{"compound": "CrCuMnO₄", "space_group": "Imma", "method": "r²SCAN+U", "density [g/cm³]": 5.40, "energy above competing phases [meV/atom]": 10}
{"compound": "Fe₅V₃Zn₂", "space_group": "R3m", "method": "DFT (r2SCAN)", "net magnetic moment [μB/atom]": 0.00}
{"compound": "YCF7", "space_group": "P21", "method": "r²SCAN+rVV10", "formation energy [eV/atom]": -3.10}
{"compound": "AlLiTe₂", "space_group": "I4̄2d", "method": "r²SCAN+rVV10", "net magnetic moment [μB/atom]": 0.00}
{"compound": "AlCMn₂(101̄2) slab", "space_group": "P6₃/mmc", "method": "DFT (r2SCAN)", "surface energy [J/m2]": 1.86}
{"compound": "FeCoRhSbAs4", "space_group": "Cmc21", "method": "r²SCAN+rVV10", "net magnetic moment [μB/atom]": 0.00}
{"compound": "BaFe₂S₄(100) slab", "space_group": "I422", "method": "DFT (r2SCAN)", "surface energy [J/m2]": 0.27}
{"compound": "CoAgAs", "space_group": "P-62m", "method": "r²SCAN+rVV10", "volume [Å³/atom]": 14.7}
{"compound": "CaO₃Se", "space_group": "R3c", "method": "r²SCAN+U", "formation energy [eV/atom]": -2.04}
{"compound": "Mg₂NNbO₅Ti", "space_group": "P1̄", "method": "hybrid DFT (HSE06)", "computed least direct gap [eV]": 4.28, "computed band gap with spin-orbit coupling [eV]": 4.27}
{"compound": "MoSi₂Ti", "space_group": "Cm", "method": "DFT (r2SCAN)", "density [g/cm³]": 5.84, "energy above competing phases [meV/atom]": 61, "cohesive energy [eV/atom]": 5.50, "states at Fermi level [per eV per atom]": 0.27}
{"compound": "LuTiO3", "space_group": "Cc", "method": "r²SCAN+U", "remark": "the magnetic order is undecided", "largest atomic moment [μB]": 0.64, "magnetisation [T]": 0.06, "lead of parallel spins over the best other order [meV per magnetic atom]": 0.0}
{"compound": "Th5CdAs4", "space_group": "R3m", "method": "r²SCAN+rVV10", "remark": "the magnetic order is undecided", "net magnetic moment [μB/atom]": 0.05}
{"compound": "Rh₂Si", "space_group": "Fm3̄m", "method": "DFT (PBEsol)", "volume [Å³/atom]": 14.3}
{"compound": "Nb2VO6", "space_group": "Pbcn", "method": "r²SCAN+U", "computed least direct gap [eV]": 1.00}
{"compound": "ZnCr2O2(PO4)2", "space_group": "P21/c", "system": "double counting: following, kelvin: 600", "method": "PBEsol+DMFT at 600 K, paramagnetic", "gap of the paramagnet by DMFT [eV]": 0.0, "paramagnet's largest lasting local moment along one axis by DMFT [μB]": 2.01, "largest instantaneous local moment along one axis by DMFT [μB]": 2.38}
{"compound": "CoSn₄", "space_group": "Ccce", "method": "DFT (r2SCAN)", "remark": "the magnetic order is undecided", "largest atomic moment [μB]": 0.50, "magnetisation [T]": 0.00, "size of the spin polarisation at Fermi level [%]": 0.00, "lead of parallel spins over the best other order [meV per magnetic atom]": -2}
{"compound": "BaCO3", "space_group": "Pmmn", "method": "DFT (r2SCAN)", "formation energy [eV/atom]": -2.40, "observed": "BaCO3 (witherite, Pnma): formation enthalpy = -1218.8 kJ/mol (298.15 K)"}
{"compound": "GeO₇W₂", "space_group": "P2₁", "method": "r²SCAN+U+rVV10", "net magnetic moment [μB/atom]": 0.00}
{"compound": "Al₂BaO₆Zr", "space_group": "P1̄", "method": "DFT (r2SCAN)", "density [g/cm³]": 4.64, "energy above competing phases [meV/atom]": 23, "cohesive energy [eV/atom]": 6.63}
{"compound": "O₈Ta₃Ti", "space_group": "Immm", "method": "DFT (r2SCAN)", "volume [Å³/atom]": 11.5}
{"compound": "NaCrTe2", "space_group": "P63mc", "system": "(10-12) surface", "method": "DFT (r2SCAN)", "remark": "may be polar", "surface energy [J/m2]": 0.46}
{"compound": "GeMgO₃", "space_group": "Cc", "method": "DD-RSH-CAM with spin-orbit coupling", "computed band gap [eV]": 7.62, "observed": "GeMgO3 (Pbca): optical gap = 5.68 eV (polycrystal, 295 K, diffuse reflectance)"}
{"compound": "IrMoNiSi₂", "space_group": "P2₁/m", "method": "DFT (r2SCAN)", "density [g/cm³]": 10.06, "cohesive energy [eV/atom]": 5.91, "states at Fermi level [per eV per atom]": 0.561}